Volume, by material and method

Li5GaO4 (Pbca). Experiment gives 9.60 Å³/atom (diffraction). Calculations give 9.42 Å³/atom with r²SCAN and 9.42 Å³/atom with HSE.

LaIrSi3 (I4mm). Measurements give 17.99 Å³/atom (diffraction) and 18.04 Å³/atom (diffraction). Calculations give 18.29 Å³/atom with GGA-PBE, 17.78 Å³/atom with GGA-PBEsol and 17.94 Å³/atom with HSE.

Na5GeAs3 (P21/c). In the lab it is 23.53 Å³/atom (diffraction). Calculations give 23.26 Å³/atom with r²SCAN.

Ca3In2Si3O12 (Ia-3d). In the lab it is 11.74 Å³/atom (diffraction). Calculations give 11.72 Å³/atom with r²SCAN, 11.75 Å³/atom with HSE and 11.64 Å³/atom with r2SCANh.

C14H12F4I2N2 (P21/c). Experiment gives 12.43 Å³/atom (123 K, diffraction). Calculations give 10.82 Å³/atom with LDA, 11.97 Å³/atom with HSE06+D3 and 11.59 Å³/atom with rVV10.

C4H3KN2O2S (P2/c). Measurements give 12.06 Å³/atom (296 K, diffraction). Calculations give 11.63 Å³/atom with r2SCAN+rVV10.

In2Mo15Se19 (R-3c). In the lab it is 21.87 Å³/atom (diffraction). Calculations give 22.53 Å³/atom with r²SCAN.

K3VO(CO3)(O2)2 (Cm). Experiment gives 15.14 Å³/atom (296 K, diffraction). Calculations give 14.79 Å³/atom with r²SCAN.

RbC3O3 (C2/m). In the lab it is 13.95 Å³/atom (223 K, diffraction). Calculations give 13.96 Å³/atom with r²SCAN and 13.32 Å³/atom with r2SCAN+rVV10.

C2H6Cl3O2Ta (P-1). Experiment gives 13.59 Å³/atom (100 K, diffraction). Calculations give 13.17 Å³/atom with r2SCAN+rVV10.

Ag5PS4Cl2 (Amm2). Experiment gives 21.53 Å³/atom (diffraction). Calculations give 20.52 Å³/atom with GGA-PBEsol, 19.61 Å³/atom with LDA and 22.15 Å³/atom with GGA-PBE.

α-Na2PtO3 (C2/c). Measurements give 11.23 Å³/atom (diffraction). Calculations give 11.18 Å³/atom with r²SCAN and 11.31 Å³/atom with the RPA on the volume (on PBEsol's orbitals).

C16H12O11U (P-1). In the lab it is 11.10 Å³/atom (296 K, diffraction). Calculations give 10.47 Å³/atom with r2SCAN+rVV10.

grossite CaAl4O7. In the lab it is 12.42 Å³/atom (295 K, diffraction), 12.40 Å³/atom (diffraction) and 12.43 Å³/atom (diffraction). Calculations give 12.42 Å³/atom with r²SCAN, 12.05 Å³/atom with LDA and 12.44 Å³/atom with HSE.

CuAl(SO4)2Cl·14H2O (P-1). Measurements give 9.32 Å³/atom (diffraction). Calculations give 9.07 Å³/atom with r2SCAN+rVV10 and 9.07 Å³/atom with r2SCAN+U+rVV10.

SbAs3S4F6 (Pbcm). Measurements give 21.02 Å³/atom (diffraction). Calculations give 20.08 Å³/atom with r2SCAN+rVV10.